MnPdGe (P-62m): calculated and measured properties

### Lattice constant a
| source | value | notes |
|---|---|---|
| DFT-PBE | 7.012 Å | calculated |
| DFT-PBEsol | 6.997 Å | calculated |
| DFT (LDA) | 6.921 Å | calculated |
| experiment | 6.645 Å | - |
| experiment | 6.639 Å | diffraction |

### Net moment
| source | value | notes |
|---|---|---|
| DFT-r2SCAN | 1.177 μB/atom | calculated |
| DFT-PBE | 1.098 μB/atom | calculated |
| AM05 | 1.113 μB/atom | calculated |
| DFT-PBEsol | 1.117 μB/atom | calculated |
| WC | 1.093 μB/atom | calculated |
| DFT (LDA) | 1.061 μB/atom | calculated |
| experiment | 1.17 μB/atom | at 6 K |
| experiment | 1.167 μB | saturation moment per atom, powder, 6 K, saturation magnetization |

### Lattice constant c
| source | value | notes |
|---|---|---|
| DFT-PBE | 3.174 Å | calculated |
| DFT (LDA) | 2.98 Å | calculated |
| DFT-PBEsol | 2.999 Å | calculated |
| experiment | 3.577 Å | diffraction |

### Volume
| source | value | notes |
|---|---|---|
| DFT-PBEsol | 14.24 Å³/atom | calculated |
| AM05 | 14.2 Å³/atom | calculated |
| DFT-PBE | 15.02 Å³/atom | calculated |
| DFT (LDA) | 13.72 Å³/atom | calculated |
| MACE-MPA-0 (machine-learned potential) | 14.95 Å³/atom | calculated |
| DFT-r2SCAN | 15.39 Å³/atom | calculated |
| experiment | 15.17 Å³/atom | diffraction |